Calculated properties

[GGA-PBE] HfO12Pb4Ti2Zr in Imm2, no. 44 (remark: doubtful): electron effective mass = 1.12 m0
[GGA-PBE] Al4Ga2InO12Sc in P1, no. 1: electron effective mass = 0.34 m0
[LDA] SZn in Cm, no. 8: calculated maximum bandgap in the neighbourhood of the Fermi energy = 1.958 eV, calculated E_LUMO − E_HOMO = 1.958 eV; vs experiment: SZn (F-43m): band gap = 3.7 eV (295 K, optical transmission)
[LDA] AlGaO3 in R3c, no. 161: calculated maximum bandgap in the neighbourhood of the Fermi energy = 3.453 eV, calculated E_LUMO − E_HOMO = 3.453 eV; vs experiment: AlGaO3 (alloy, R-3c): band gap = 6.45 eV (film, XPS energy-loss onset)